Computed values

Crystal & Space group & Case & Functional & Remark & Result & experiment \\
\hline
As5Se8 & F-43m, No. 216 & (100) surface plane & r2SCAN+rVV10 & - & vacuum work function 4.9 eV & - \\
C12F12 & P6_3/m, No. 176 & - & r2SCAN+rVV10 & - & crystal density 2.22 g cm⁻³; energy above the lowest-energy combination of other phases 343 meV per atom; crystal binding energy relative to isolated atoms 5.23 eV atom⁻¹ & C12F12 (phase not stated): density = 2.7 g/cm³ \\
CaCd4O5 & P-6m2 & - & DFT-HSE06 & - & calculated Eg 1.3 eV & - \\
Ag4O5Sb2 & Pnna, No. 52 & - & DFT-HSE06 & - & ΔEf -0.6 eV atom⁻¹ & - \\
dolomite-type SrSn(BO3)2 & R-3 & - & DD-r2SCANH with spin-orbit coupling & - & excess of the smallest direct bandgap over the fundamental bandgap at the DD-r2SCANH level 0.53 eV & - \\
NS4Sc5 & Immm, No. 71 & - & r2SCAN+rVV10 & - & ΔEf -2.1 eV atom⁻¹ & - \\
CuNd2Te4 & P2_1, No. 4 & - & DFT-r2SCAN & - & shear elastic modulus 28 GPa; Young's modulus (Y) 72 GPa & - \\
Al2SSi & I-42d, No. 122 & (211) surface plane & DFT-r2SCAN & - & surface formation energy 0.9 J/m2 & - \\
Al2Ba3Sn2 & Immm, No. 71 & - & DFT-r2SCAN & - & cell volume per atom 36 Å³/atom & volume = 35.41 Å³/atom (diffraction) \\
C5Nb2Ta4 & C2/m, No. 12 & dilute Cr solute & DFT-PBEsol & - & ΔH_sol(Cr on Ta site) 0.70 eV; E_sol(Cr_Ta) at the solubility limit 0.84 eV; change in supercell volume on replacing one tantalum atom with chromium -3.2 Å^3 & - \\
AgLaSb2 & P4/nmm, No. 129 & (103) surface plane & DFT-r2SCAN & - & surface formation energy 0.8 J/m2 & - \\
Mg2Te3Zn & Cc, No. 9 & (101) surface plane & DFT-r2SCAN & - & surface formation energy 0.4 J/m2 & - \\
Ag2HgO4Si & I-4, No. 82 & - & DFT-HSE06 & - & net spin moment 0.0 μB per atom & - \\
AsInTeZn & Pmn2_1, No. 31 & - & G0W0 with spin-orbit coupling & - & calculated Eg 1.1 eV & - \\
Hf2N4Zr3 & P-3m1, No. 164 & - & DFT-r2SCAN & - & ΔEf -1.8 eV atom⁻¹ & - \\
Ba2SiTe4 & P2_1/m, No. 11 & - & DFT-r2SCAN & - & crystal density 5.05 g cm⁻³; energy above the lowest-energy combination of other phases -4 meV per atom; crystal binding energy relative to isolated atoms 3.83 eV atom⁻¹ & density = 5.2 g/cm³ (monoclinic, calculated from lattice parameters, X-ray) \\
B4ScV & P6/mmm, No. 191 & (10-12) surface plane & DFT-r2SCAN & - & vacuum work function 4.2 eV & - \\
Ge2O7Sr3 & I4/mmm, No. 139 & - & a search for surface states (r2SCAN) & - & calculated extent of unoccupied surface states into the band gap 0.00 eV; calculated extension of filled surface states into the gap from the valence band edge 0.00 eV; calculated total extent of surface states into the band gap 0.00 eV & - \\
Hf6PtAl2 & P-62m & - & DFT-r2SCAN & - & ΔEf -0.5 eV atom⁻¹ & - \\
Fe4Ni3O24P6 & P-1, No. 2 & neutral V_O defect, μ_O at the O-rich limit & r2SCAN+U & - & defect formation energy 3.9 eV & - \\
InSr2Zn2 & C2/c, No. 15 & - & DFT-r2SCAN & - & shear elastic modulus 23 GPa; Young's modulus (Y) 57 GPa & - \\
AlGe2Na4O12PTi & Cc, No. 9 & - & DFT-r2SCAN & - & net spin moment 0.0 μB per atom & - \\
rhombohedral AlBiO3 & - & - & r2SCAN+rVV10 & - & net spin moment 0.0 μB per atom & - \\
CdCu4S7Si2 & Cc, No. 9 & (010) surface plane & DFT-r2SCAN & - & surface formation energy 0.5 J/m2 & - \\
Cl2O8Pr2Zr3 & Pbcn, No. 60 & (110) surface plane & DFT-r2SCAN & 4f levels left out & E_vac − E_VBM 6.8 eV & - \\
SSc3 & Cmcm, No. 63 & - & r2SCAN+rVV10 & - & cell volume per atom 20 Å³/atom & - \\
CsCuPtSe5 & P21/m & - & r2SCAN+rVV10 & - & ΔEf -0.5 eV atom⁻¹ & - \\
Pd2S3 & Pmmn & - & r2SCAN+rVV10 & - & calculated Eg 0.2 eV & - \\
Zr3BiN & Pm-3m & (110) surface & DFT-r2SCAN & - & vacuum work function 3.1 eV & - \\
Mn3O8P2 & P2_1/c, No. 14 & - & DFT-HSE06 & - & calculated Eg 4.6 eV & - \\
Ta2Sn & I4/mmm & (001) surface & DFT-r2SCAN & - & vacuum work function 4.7 eV & - \\
Mg4ZnO5 & Cmc21 & - & DFT-HSE06 & - & calculated Eg 4.5 eV & - \\